Computed values

crystal; symmetry; case; experiment; theory; remark; result
CaCu; R-3m; -; -; PBEsol; -; "phonon contribution to the basal-plane electrical resistivity at 300 K 7.814 μΩ·cm; c-axis resistivity due to electron-phonon scattering at 300 K 10.54 μΩ·cm; λep 0.188; electron mean free path (EMFP) at 300 K 16.76 nm"
Ta2CuCS2; P3m1; -; -; r2SCAN; -; "phonon contribution to the basal-plane electrical resistivity at 300 K 36.90 μΩ·cm; c-axis resistivity due to electron-phonon scattering at 300 K 278.3 μΩ·cm; λep 0.576; electron mean free path (EMFP) at 300 K 4.043 nm"
HfNbCSn; P-6m2; on the lattice of VNbCSn; -; PBEsol; -; "phonon contribution to the basal-plane electrical resistivity at 300 K 21.76 μΩ·cm; c-axis resistivity due to electron-phonon scattering at 300 K 44.55 μΩ·cm; λep 0.608; electron mean free path (EMFP) at 300 K 5.779 nm"
Zr3Mo2; R-3m; on the lattice of Ti3Mo2; -; r2SCAN; -; "phonon contribution to the basal-plane electrical resistivity at 300 K 37.86 μΩ·cm; c-axis resistivity due to electron-phonon scattering at 300 K 22.07 μΩ·cm; λep 0.899; electron mean free path (EMFP) at 300 K 2.997 nm"
CaZnGe; P6_3/mmc; -; -; PBEsol; doubtful; "phonon contribution to the basal-plane electrical resistivity at 300 K 50.48 μΩ·cm; c-axis resistivity due to electron-phonon scattering at 300 K 212.1 μΩ·cm; λep 0.219; electron mean free path (EMFP) at 300 K 21.40 nm"
ZrNi4Ag; F-43m; -1.2% biaxial strain in the (001) plane; -; PBEsol; -; "phonon contribution to the basal-plane electrical resistivity at 300 K 12.63 μΩ·cm; c-axis resistivity due to electron-phonon scattering at 300 K 13.25 μΩ·cm; λep 0.138; electron mean free path (EMFP) at 300 K 9.884 nm"
ScAuSn; P63mc; -; -; PBEsol; doubtful; "phonon contribution to the basal-plane electrical resistivity at 300 K 36.23 μΩ·cm; c-axis resistivity due to electron-phonon scattering at 300 K 93.00 μΩ·cm; λep 0.111; electron mean free path (EMFP) at 300 K 22.79 nm"
Y4Ir3Pd; P4/mmm; -; -; r2SCAN; -; "phonon contribution to the basal-plane electrical resistivity at 300 K 12.25 μΩ·cm; c-axis resistivity due to electron-phonon scattering at 300 K 7.494 μΩ·cm; λep 0.174; electron mean free path (EMFP) at 300 K 16.40 nm"
MgTa2Sn; P4/mmm; on the lattice of MgZr2Sn; -; PBEsol; -; "phonon contribution to the basal-plane electrical resistivity at 300 K 37.75 μΩ·cm; c-axis resistivity due to electron-phonon scattering at 300 K 17.57 μΩ·cm; λep 0.434; electron mean free path (EMFP) at 300 K 7.578 nm"
Ti2V2W3; R-3m; -; -; r2SCAN; -; "phonon contribution to the basal-plane electrical resistivity at 300 K 34.06 μΩ·cm; c-axis resistivity due to electron-phonon scattering at 300 K 34.96 μΩ·cm; λep 0.859; electron mean free path (EMFP) at 300 K 2.219 nm"
La2MgO2; I4/mmm; -; -; PBEsol; doubtful; "phonon contribution to the basal-plane electrical resistivity at 300 K 82.01 μΩ·cm; electron mean free path (EMFP) at 300 K 3.189 nm"
BaScPd2Ga2; P-3m1; on the lattice of BaYPd2Ga2; -; PBEsol; -; "phonon contribution to the basal-plane electrical resistivity at 300 K 40.46 μΩ·cm; c-axis resistivity due to electron-phonon scattering at 300 K 108.5 μΩ·cm; λep 0.588; electron mean free path (EMFP) at 300 K 3.229 nm"
SrAl3Si; I4mm; -; -; r2SCAN; -; "phonon contribution to the basal-plane electrical resistivity at 300 K 14.31 μΩ·cm; c-axis resistivity due to electron-phonon scattering at 300 K 61.86 μΩ·cm; λep 0.444; electron mean free path (EMFP) at 300 K 8.838 nm"
CuRh3; P4/mmm; -; -; r2SCAN; -; "phonon contribution to the basal-plane electrical resistivity at 300 K 6.057 μΩ·cm; c-axis resistivity due to electron-phonon scattering at 300 K 7.573 μΩ·cm; λep 0.226; electron mean free path (EMFP) at 300 K 10.52 nm"
SrW2Si2C; P4/mmm; -; -; r2SCAN; -; "phonon contribution to the basal-plane electrical resistivity at 300 K 40.69 μΩ·cm; c-axis resistivity due to electron-phonon scattering at 300 K 137.2 μΩ·cm; λep 0.704; electron mean free path (EMFP) at 300 K 3.776 nm"
Ta3AlB8; P6/mmm; -; -; r2SCAN; -; "phonon contribution to the basal-plane electrical resistivity at 300 K 13.69 μΩ·cm; c-axis resistivity due to electron-phonon scattering at 300 K 22.19 μΩ·cm; λep 0.598; electron mean free path (EMFP) at 300 K 7.801 nm"
Hf2Ge; I4/mcm; -; resistivity = 40 μΩ cm (polycrystal, 293 K, four-probe); r2SCAN; -; "phonon contribution to the basal-plane electrical resistivity at 300 K 35.60 μΩ·cm; c-axis resistivity due to electron-phonon scattering at 300 K 13.67 μΩ·cm; λep 0.297; electron mean free path (EMFP) at 300 K 9.541 nm"
SrCa2Au; P4mm; -; -; r2SCAN; -; "phonon contribution to the basal-plane electrical resistivity at 300 K 18.79 μΩ·cm; c-axis resistivity due to electron-phonon scattering at 300 K 16.22 μΩ·cm; λep 0.207; electron mean free path (EMFP) at 300 K 12.07 nm"
LaZrPd2Sb2; P-3m1; -; -; r2SCAN; -; "phonon contribution to the basal-plane electrical resistivity at 300 K 155.9 μΩ·cm; c-axis resistivity due to electron-phonon scattering at 300 K 173.5 μΩ·cm; λep 0.874; electron mean free path (EMFP) at 300 K 1.681 nm"
ScTa2Zn6; P6/mmm; -; -; r2SCAN; doubtful; "phonon contribution to the basal-plane electrical resistivity at 300 K 70.16 μΩ·cm; c-axis resistivity due to electron-phonon scattering at 300 K 46.48 μΩ·cm; λep 0.634; electron mean free path (EMFP) at 300 K 3.084 nm"
Co2Si3; P-3m1; -; -; r2SCAN; -; "phonon contribution to the basal-plane electrical resistivity at 300 K 24.70 μΩ·cm; c-axis resistivity due to electron-phonon scattering at 300 K 26.35 μΩ·cm; λep 0.211; electron mean free path (EMFP) at 300 K 11.88 nm"
SrPt2In2; I4/mmm; -; -; r2SCAN; -; "phonon contribution to the basal-plane electrical resistivity at 300 K 12.98 μΩ·cm; c-axis resistivity due to electron-phonon scattering at 300 K 15.59 μΩ·cm; λep 0.423; electron mean free path (EMFP) at 300 K 9.396 nm"
Ti2ZrMoN4; P-6m2; -; -; PBEsol; doubtful; "phonon contribution to the basal-plane electrical resistivity at 300 K 73.91 μΩ·cm; c-axis resistivity due to electron-phonon scattering at 300 K 498.2 μΩ·cm; λep 0.992; electron mean free path (EMFP) at 300 K 1.317 nm"
YZrSnC; P6_3mc; -; -; r2SCAN; -; "phonon contribution to the basal-plane electrical resistivity at 300 K 14.88 μΩ·cm; c-axis resistivity due to electron-phonon scattering at 300 K 241.0 μΩ·cm; λep 0.243; electron mean free path (EMFP) at 300 K 12.14 nm"